OFR2 run on NbVFe2 (space group P4/mmm) finished: net magnetic moment μ = 0.17 μ_B/atom
v2-sregTM run on MoVSe2Te2 (space group Pm), two-dimensional (2D) nanosheet, 1 layer finished: net magnetic moment μ = 0.15 μ_B/atom
PBEsol run on NiCo2Ge2 (space group P-6m2) (remark: not the ground state) finished: net magnetic moment μ = 0.31 μ_B/atom
TASK run on FeMoO4Cl (space group P4/nmm) (remark: not the ground state) finished: net magnetic moment μ = 0.71 μ_B/atom
HSE03 run on L12 Fe3Ga finished: net magnetic moment μ = 2.12 μ_B/atom
HSE06 run on La2PtPd, (11-20) surface slab, about 8 Å thick ({110} on the underlying cubic axes), with Gd for the outermost La finished: net magnetic moment μ = 1.86 μ_B/atom
HSE06 run on YNpH4 (space group P4/mmm) (remark: doubtful: the cells may be in different spin or electronic states, so their differences needn't come from the stated change) finished: net magnetic moment μ = 0.63 μ_B/atom
rVV10 run on NbFeSe2 (space group P21/c) finished: net magnetic moment μ = 0.45 μ_B/atom
vdW-DF-cx run on Hf2Co6B, (111) surface slab, about 9 Å thick (on the ordered crystal's own axes), with Ir for the outermost Co finished: net magnetic moment μ = 0.06 μ_B/atom
PBEsol run on ThFe2Si2 (space group I4/mmm), (100) slab, 4.0 Å film finished: net magnetic moment μ = 0.33 μ_B/atom
r2SCAN run on Ti6Ga2C (space group Fm-3m) finished: net magnetic moment μ = 0.32 μ_B/atom
LDA run on TiVRuSn (space group F-43m), (110) slab, 4.4 Å film finished: net magnetic moment μ = 0.66 μ_B/atom
r2SCAN run on Ir6CoGa5 (space group Immm), (001) slab, 12.7 Å film finished: net magnetic moment μ = 0.26 μ_B/atom
HSE06 run on CoNi5 (space group P4/mmm), (101) surface, 7.1 Å film (remark: doubtful: the cells may be in different spin or electronic states, so their differences needn't come from the stated change) finished: net magnetic moment μ = 1.07 μ_B/atom
HSE06 run on RbCrCl3 (space group C2/c), (100) slab, 12.0 Å film (remark: not the ground state) finished: net magnetic moment μ = 0.80 μ_B/atom
HSE06 run on Ba2CuAgNi2F12 (space group C2) finished: net magnetic moment μ = 0.22 μ_B/atom
WC run on RbNiBr3 (space group P63/mmc), (10-10) surface, 12.5 Å film (remark: not the ground state) finished: net magnetic moment μ = 0.40 μ_B/atom
HSE06 run on FePd8CuNi (space group Cm) finished: net magnetic moment μ = 0.64 μ_B/atom
WC run on CoPt3Ni2 (space group Cmmm), (010) surface, 17.0 Å film finished: net magnetic moment μ = 0.74 μ_B/atom
HSE06 run on Ti3TaCoAl5 (space group P4mm), (110) surface, 4.0 Å film finished: net magnetic moment μ = 0.38 μ_B/atom
LDA (VWN) run on B2 MgTb finished: net magnetic moment μ = 3.05 μ_B/atom
r2SCAN run on MnFe3PtPd (space group Pmm2), (110) slab, 6.4 Å film finished: net magnetic moment μ = 2.35 μ_B/atom
HSE06 run on NbRhSb (space group F-43m), (110) slab, 10.9 Å film finished: net magnetic moment μ = 0.07 μ_B/atom
HSE03 run on Mn3N2, (101) surface slab, about 11 Å thick, with Cd for the outermost Mn finished: net magnetic moment μ = 1.56 μ_B/atom
r2SCAN run on Rh2Co5Ni (space group R3m), (11-20) slab, 3.8 Å film finished: net magnetic moment μ = 1.60 μ_B/atom
HSE03 run on MgMoF6 (space group C2/m) finished: net magnetic moment μ = 0.25 μ_B/atom
r2SCAN run on FeCr2S4 (space group C2/m), (010) slab, 7.8 Å film (remark: doubtful: the cell isn't fully relaxed) finished: net magnetic moment μ = 1.26 μ_B/atom
HSE06 run on PdNi4, (110) surface slab, about 9 Å thick ({100} on the underlying cubic axes) (remark: doubtful: the run may have ended in a false, metastable or unconverged electronic or spin state) finished: net magnetic moment μ = 0.81 μ_B/atom
PBEsol run on UAs (space group Fm-3m), (001) slab, 17.1 Å film finished: net magnetic moment μ = 1.15 μ_B/atom
PBEsol+SOC run on Ni3Co (space group P63/mmc) finished: net magnetic moment μ = 0.90 μ_B/atom [lab value: Ni3Co (alloy, Fm-3m): saturation moment per atom = 0.9625 μB (magnetic induction)]
PBEsol run on MnIr2Al3 (space group P4/mmm) finished: net magnetic moment μ = 0.26 μ_B/atom
r2SCAN run on CoPt4Zn (space group P4/mmm) finished: net magnetic moment μ = 0.45 μ_B/atom